Compound, Symmetry, Case, Method, Remark, Result, measured
Ba3P2O2Se6, P-3m1, -0.75% biaxial strain in the (0001) plane, DD-RSH-CAM+SOC, -, computed smallest direct gap 2.550 eV, -
K2Na2OSe, P4mm, +0.8% biaxial strain in the (100) plane, WC, -, computed smallest direct gap 1.726 eV, -
strontium lead telluride SrPb5Te6, C2/m, on the lattice of SrCa5Te6, B1WC, -, computed smallest direct gap 1.542 eV, -
RbInO2, R3m, -, mBJ, -, computed smallest direct gap 4.094 eV, -
mercury gallium bromide HgGaBr4, P-1, at 3 GPa, evGW0@PBEsol, -, computed smallest direct gap 4.126 eV, -
sodium lithium mercury iodide NaLiHg2I6, Cm, -, hybrid DFT (HSE06), -, computed smallest direct gap 2.381 eV, -
H, P63/mmc, at 1 GPa, HSE06+D3, doubtful: two programs disagree under rVV10, computed smallest direct gap 9.588 eV, "H2 (solid, P63/mmc) at ambient pressure: band gap 15.0 eV (solid molecular hydrogen)"
Ba3S2Se, P-3m1, -, hybrid DFT (HSE06), -, computed smallest direct gap 3.087 eV, -
InGaBP3, P3m1, -0.5% biaxial strain in the (0001) plane, hybrid DFT (HSE06), -, "computed smallest direct gap 0.936 eV; energy relative to the unstrained cell 0.569 meV/atom; mean in-plane stress, positive in tension -0.927 GPa", -
barium gallium tantalum oxide Ba2GaTaO6, Fm-3m, -, hybrid DFT (HSE06), -, computed smallest direct gap 5.491 eV, -
cotunnite SrF2, -, -, DFT (LDA), -, computed smallest direct gap 7.387 eV, -
Al2PSb, P3m1, +3% biaxial strain in the (0001) plane, PBEsol+D3(BJ), doubtful: the gap is so narrow that the bands may be crossed or inverted, computed smallest direct gap 0.094 eV, -
ScZn2SbSO5, P1, -, hybrid DFT (HSE06), -, computed smallest direct gap 2.998 eV, -
Na8SF6, R-3, -, AK13, -, computed smallest direct gap 7.646 eV, -
TiGeSi2O8, Immm, -, DSH, -, computed smallest direct gap 4.985 eV, -
anatase TiO2, I41/amd, +0.75% uniaxial strain along [100], DD-PBE0, -, computed smallest direct gap 3.904 eV, "unstrained TiO2 (anatase, I41/amd): smallest direct gap 3.98 eV (experiment quoted from earlier work)"